Calculated properties

At the DFT (PBE) level, pyrochlore Bi2O7Sn2 (uniaxial strain ε = +1% along [001]) (remark: doubtful) shows a hole effective mass m_h* harmonically averaged over directions of 3.457 m_0. At the DFT-LDA level, cubic BP ((110)-plane biaxial strain: -2.4%) shows a volume of 10.9 Å³ per atom. When unstrained BP (F-43m) is measured, the volume is 11.68 Å³/atom (diffraction). At the r2SCAN meta-GGA level, rutile HfO2 shows a calculated E_g^dir of 4.183 eV. Experiment gives HfO2 (phase not stated) a smallest direct gap of 5.9 eV. According to DFT (PBE), AlAuNi in I-4m2 has a near-Fermi-level density of states (DOS, window half-width ≈ 0.2 eV) of 0.572 states/eV per atom and a mean Fermi velocity ⟨v_F⟩ of 6.363 10⁵ m/s. At the DFT (PBEsol) level, Ni2PAs in C2/m shows a density of states at the Fermi energy of 0.435 states/eV per atom. At the HSE06 hybrid DFT level, O4SiZr in P-4m2 (at the lattice parameters of ZrTiO4) shows a calculated energy gap of 2.57 eV. In experiments on unstrained O4SiZr (amorphous), the band gap is 6.0 eV. According to DFT (PBEsol), CeLaSb2Te2 in P4mm (-1% uniaxial strain along [100]) has a largest single-site spin moment (m_max) of 0.581 μB, an energy relative to the unstrained structure of 0.697 meV per atom and an axial stress under uniaxial loading (tensile positive) of -0.752 GPa. According to DFT (PBEsol), CdHgSe3Zn in P3m1 has a formation energy of -0.46 eV/atom. At the WC level, GeO8Si2Sn in Cmm2 shows a formation energy of -2.18 eV/atom. At the rev-vdW-DF2 level, Bi2GeSb2Te7 in P3m1 ((0001)-plane biaxial strain: -3%) (remark: doubtful: the gap is so narrow that the bands may be crossed or inverted) shows a calculated E_g^dir of 0.399 eV. According to r2SCAN meta-GGA, GeOs in P213 has a lowest zone-centre optic mode frequency (negative when imaginary) of 99.67 cm⁻¹. According to r2SCAN meta-GGA, Ni3Sn-type CdMg3 (remark: doubtful: the k-mesh, or the interpolation on it, may be too coarse) has a density of states at the Fermi energy of 0.342 states/eV per atom. At the HSE06@PBE level, SnGeSiSe6 in P2 (+1.6% biaxial strain in the (100) plane, other dimensions held) shows a calculated energy gap of 0.99 eV. According to PET-OMat-S (machine-learned potential), Ta3Nb2VN6 in Pm (-3% biaxial strain in the (100) plane) has a volume of 10.2 Å³ per atom. According to DFT (PBE), Si5Sn3 in R3m ((0001)-plane biaxial strain: -1%) has a unit-cell parameter a of 4.144 Å, a unit cell dimension c of 41.28 Å, a volumetric mass density of 4.030 g/cm^3, an avg. NN distance r_NN of 2.510 Å, a smallest first-neighbour distance of tin of 2.572 Å and a longest Sn bond length in the first coordination shell of 2.632 Å. According to rev-vdW-DF2, PAsO4 in Pnma (-2% biaxial strain in the (100) plane) has a volume of 12.3 Å³ per atom. Measurements on unstrained PAsO4 (Pnma) find a volume of 12.71 Å³/atom (diffraction).